Simulation summary

At the r²SCAN+rVV10 level, GeSe$_2$O$_8$ (C2/m) shows an average volume per atom of 13 Å³ per atom.
At the mBEEF level, MoMgZn$_2$ (P4/mmm) shows an average volume per atom of 16 Å³ per atom.
According to r²SCAN+D3(BJ), ordered Mg$_{0.5}$Cd$_{0.25}$Hg$_{0.25}$S$_{0.5}$Se$_{0.5}$ (Pmm2) (+3% (010) biaxial strain) has an average volume per atom of 26 Å³ per atom.
At the PBEsol level, TiRu2 (Fd-3m) shows an average volume per atom of 15 Å³ per atom.
According to LDA, ordered Sc$_{0.25}$In$_{0.5}$Al$_{0.25}$N (Cmmm) has an average volume per atom of 11 Å³ per atom.
According to N12-SX, Be4Te3O (P-43m) has an average volume per atom of 17 Å³ per atom.
At the HSE12 level, MgIn3 (Fmmm) shows an average volume per atom of 25 Å³ per atom.
At the r2SCAN level, Ti3N (R-3c) shows an average volume per atom of 14 Å³ per atom.
According to rMS-RPBEl, HfNi$_2$B$_2$ (I4/mmm) has an average volume per atom of 10 Å³ per atom.
According to r2SCAN, NiSi$_2$ (Fm$\bar{3}$m) (+2.4% (111) biaxial strain) has an average volume per atom of 13 Å³ per atom. In the lab, unstrained NiSi2 (Fm-3m) shows a volume of 13.17 Å³/atom (diffraction).
At the PBEsol+D3(BJ) level, K2HgSnSe4 (I-42m) (+3% biaxial strain in the (001) plane) shows an average volume per atom of 27 Å³ per atom. As measured, unstrained K2HgSnSe4 (I-42m) has a volume of 28.27 Å³/atom (diffraction).
According to vdW-DF2, Ba$_2$AuO$_2$Br (R$\bar{3}$m) has an average volume per atom of 29 Å³ per atom.